{"formula": "HP-Bi2O3", "case": "compare: structure", "xc": "DFT (LDA)", "V_0 (LDA) [Å³/atom]": 14.72, "LDA formation energy [eV/atom]": -1.432, "lab value": "Bi2O3 (P-421c): volume = 16.88 Å³/atom (diffraction); Bi2O3 (P21/c): formation enthalpy = -573.9 kJ/mol, or -1.19 eV/atom"}
{"formula": "MoN3Y", "sg": "Pna2_1", "xc": "DFT-HSE06", "calculated band gap E_g [eV]": 2.09}
{"formula": "VBrF2", "sg": "I41/amd", "xc": "r2SCAN+U+rVV10", "net magnetic moment μ [μ_B/atom]": 0.50}
{"formula": "Rh3Si9Y8", "sg": "Pm", "xc": "DFT-r2SCAN", "E_f [eV/atom]": -0.95}
{"formula": "BrSbSr2", "sg": "R-3m", "xc": "DFT-r2SCAN", "mean atomic volume [Å³/atom]": 37.0}
{"formula": "InNaS2", "sg": "R-3m", "xc": "r2SCAN+rVV10", "mean atomic volume [Å³/atom]": 20.7, "lab value": "volume = 20.76 Å³/atom (diffraction)"}
{"formula": "Ag3F6Ni", "sg": "P-1", "xc": "r2SCAN+U", "calculated band gap E_g [eV]": 0.37}
{"formula": "Fe2Si2Tm", "sg": "I4/mmm", "xc": "DFT-PBE", "E_f [eV/atom]": -0.68}
{"formula": "BPd7Pr", "sg": "P4/nmm", "xc": "r2SCAN+rVV10", "mean atomic volume [Å³/atom]": 15.5}
{"formula": "In4Lu", "sg": "C2/m", "case": "non-spin-polarized", "xc": "DFT-r2SCAN", "E_f [eV/atom]": -0.32}
{"formula": "KTlF4", "sg": "P2/c", "xc": "DFT-r2SCAN", "E_f [eV/atom]": -2.38}
{"formula": "ZnRe2O8", "sg": "P-3m1", "xc": "r2SCAN+rVV10", "net magnetic moment μ [μ_B/atom]": 0.00}